Calculated properties

Compound  Space group  System  Method  Remark  Result  measured
Pt₃CoSi₄  No. 11  -  GGA-PBEsol  -  volume 14.0 Å³/atom  -
rutile CrO₂  -  -  GGA-PBEsol  -  magnetic moment 0.67 μB/atom  saturation moment per atom = 0.7 μB
B₂NP  No. 160  germanium atom occupying a phosphorus lattice site, 1 of 7 replaced  MACE-MPA-0 (machine-learned potential)  -  substitution energy 2.20 eV  -
ReSTe  No. 160  two-dimensional structure, 2 ML  rev-vdW-DF2  doubtful  work function 4.59 eV  -
In3AlP4  Pmm2  -  MACE-MPA-0 (machine-learned potential)  -  volume 25.0 Å³/atom  -
Hf7ZrC4N4  Fmm2  -  GGA-PBEsol  -  density of states within about 0.4 eV of the Fermi level 0.200 states/eV per atom  -
CoPtAl₂(110)  No. 123  4.2-Å-thick slab  GGA-PBE  -  density of states within about 0.2 eV of the Fermi level 0.758 states/eV per atom; spin polarisation near the Fermi level -23.11 %; largest spin moment on one atom 0.645 μB  -
Al₂AsBi(112̄0)  No. 156  6.4-Å-thick slab  LAK  -  ionization potential 4.77 eV  -
In₃AlGaN₂As₃(010)  No. 8  5.8-Å-thick slab  GGA-PBE  -  electron affinity 4.37 eV  -
YScN₂(110)  No. 123  9.5-Å-thick slab  WC  doubtful: it includes the strain energy of another functional's geometry  surface energy 1.14 J/m2  -
ordered PtGe₀.₂₅Si₀.₇₅  No. 26  neutral silicon self-interstitial, 32 atoms/cell  GGA-PBEsol  -  largest shift of a host atom 1.636 Å  -
cubic CsO₄Cl(001)  -  4.0-Å-thick slab  GGA-PBE  -  calculated band gap 5.27 eV  -
GaTe  -  two-dimensional structure  TPSS  doubtful: it includes the strain energy of another functional's geometry  formation energy -0.36 eV/atom  -
LiAlO2  P41212  (001) surface, 9.4 Å film  HSE06@PBE  -  electron affinity 2.14 eV  -
ordered Ge₀.₅Si₂.₅N₄  No. 6  neutral nitrogen-site vacancy (site 8 of 8), 28 atoms/cell  GGA-PBEsol  doubtful: the k-mesh, or the interpolation on it, may be too coarse  net spin moment of the cell 0.458 μB  -
zinc-blende ZnSe(110)  -  8.1-Å-thick slab  AM05  -  ionization potential 5.82 eV  ionisation energy = 6.82 eV ((110) face)
alpha-PbO  -  two-dimensional structure, 4 ML  GGA-PBE  -  calculated band gap 1.53 eV  bulk PbO (tetragonal, P4/nmm): band gap = 1.9 eV (indirect)
LaTaO4  Cmc21  Hf substituting for Ta, 1 in 4  GGA-PBEsol  -  net spin moment of the cell 0.998 μB; largest spin moment on one atom 0.090 μB  -
Y2Bi3SbO8Br2  I4mm  -  r²SCAN  -  volume 17.1 Å³/atom  -
In2Te3  R-3m  -  PBEsol+D3(BJ)  -  density of states within about 0.2 eV of the Fermi level 0.275 states/eV per atom  -
NiSi(001)  No. 59  18.7-Å-thick slab  rVV10  -  density of states within about 0.2 eV of the Fermi level 0.360 states/eV per atom  -
3R-MoS2  R3m  sheet, 1 layer  r2SCAN+rVV10  -  ionization potential 6.13 eV  MoS2 (2H monolayer, P63/mmc): ionisation energy = 6.02 eV (monolayer, UPS)
Ba2N  R-3m  -  GGA-PBE  -  volume 35.5 Å³/atom  volume = 35.03 Å³/atom (293 K, diffraction)
ordered Nb₃Al₀.₅Ga₀.₅  No. 200  -  MS2  -  density of states within about 0.4 eV of the Fermi level 1.232 states/eV per atom  -